First-principles data

## W3TeS5 (Cmc21, no. 36)
r²SCAN+rVV10 results
K0: 53 GPa

## Ir8SrO20 (P-421m, no. 113)
r²SCAN results
calculated band-gap energy: 0.00 eV

## CeThO4 (R-3m)
r²SCAN+rVV10 results
net spin moment: 0.00 μB per atom

## Zn3Al4O9 (C2/m)
HSE results
calculated Eg^dir: 5.35 eV
ρ_calc: 5.26 g/cc
decomposition energy (negative if stable): 186 meV per atom

## chalcopyrite GaAlAs2 (I-42d)
DD-r²SCANH with spin-orbit coupling results
calculated band-gap energy: 2.15 eV

## Mg3Zn2O5 (I4/mmm)
r²SCAN results
net spin moment: 0.00 μB per atom

## CaBe2Ge2-type Ir2HoSi2
r²SCAN results
relative area of the {001} form in the equilibrium morphology: 6 %

## Tl2Zr4C2N (R-3m, no. 166)
r²SCAN results
net spin moment: 0.00 μB per atom

## Co2TaGa (Fm-3m), (331) surface
r²SCAN results
workfunction: 4.56 eV

## Ni16TlGe15 (Pm)
r²SCAN results
K0: 144 GPa

## TlTi6B11 (R3m, no. 160)
r²SCAN results
net spin moment: 0.00 μB per atom

## Zn5S3F4 (P-4m2, no. 115)
r²SCAN+rVV10 results
decomposition energy (negative if stable): 47 meV per atom

## Co2SiP5 (C2/m, no. 12)
r²SCAN results
net spin moment: 0.00 μB per atom

## C12As4N12BrF31 (P1, no. 1)
HSE06+D3 results
calculated band-gap energy: 5.30 eV

## NbKO2 (P-6m2, no. 187)
r²SCAN+rVV10 results
shear modulus G: 99 GPa
Young's modulus E: 247 GPa

## Ga2Zn2LiNaSi6S6 (C2/m, no. 12)
HSE results
calculated band-gap energy: 1.36 eV

## CoMn3As4 (P-3m1, no. 164)
r²SCAN results
ρ_calc: 6.58 g/cc
decomposition energy (negative if stable): 5 meV per atom
cohesive energy: 3.62 eV per atom
Fermi-level density of states: 0.37 per eV per atom

## La2AlRhO6 (P21/m), (001) surface
r²SCAN results
remark: may be polar
surface energy γ: 1.60 J m⁻²

## Bi6O8Te (R-3, no. 148)
r²SCAN results
K0: 18 GPa

## SrNb2Se4 (P212121), (001) surface
r²SCAN+rVV10 results
remark: may be polar
surface energy γ: 1.12 J m⁻²

## Ga5Al3SiO14 (R3)
r²SCAN results
electronic dielectric permittivity εel (r2SCAN meta-GGA): 3.36

## CaY5Al3 (Pnma)
r²SCAN results
remark: the magnetic order is undecided
net spin moment: 0.00 μB per atom

## PdSe2O5 (C2/c, no. 15)
r²SCAN+rVV10 results
K0: 28 GPa

## Al2Th(10-11) slab (P6/mmm, no. 191)
r²SCAN results
surface energy γ: 1.34 J m⁻²

## AlGaGeO5 (P-1, no. 2)
r²SCAN+rVV10 results
ρ_calc: 5.17 g/cc
cohesive energy: 5.56 eV per atom

## Li2Ag4Mg3Cd3F18 (P4/mbm)
r²SCAN+rVV10 results
heat of formation: -2.65 eV per atom

## Mo2WN3 (P4/mmm, no. 123), dilute limit of Cu doping
r²SCAN results
Cu solution energy E_sol: 1.69 eV
dissolution energy of copper at saturation: 1.69 eV
ΔV per Cu atom: 6.5 Å3
ΔH_sol(saturation) − ΔH_sol(elemental reference): 0.00 eV

## Al2Mg2Ba2Li2GeSiN8 (C2, no. 5)
an estimate of Ce³⁺'s light (PBEsol ΔSCF and a learned potential's force constants) results
estimated Ce³⁺ Stokes shift: 0.17 eV
estimated bandwidth of each component of the Ce³⁺ emission doublet at 300 K: 171 meV

## In2Zr6P3S6 (R-3)
r²SCAN results
net spin moment: 0.00 μB per atom

## Re5VN3 (P63mc, no. 186), neutral nitrogen-site vacancy (v_N), at the N-rich extreme
r²SCAN results
formation energy E_f: 0.29 eV

## rock-salt YN (Fm-3m, no. 225)
r²SCAN results
ρ_calc: 5.82 g/cc
decomposition energy (negative if stable): -334 meV per atom
cohesive energy: 6.41 eV per atom
measured: density 5.887 g/cm³ (X-ray), cohesive energy 1197 kJ/mol (heats of formation)

## BiLi7S2 (I4/mmm, no. 139)
HSE06 with spin-orbit coupling results
minimum direct gap minus fundamental gap from HSE06 with spin-orbit coupling: 0.78 eV
Eg(HSE06) − Eg(HSE06+SOC): 0.04 eV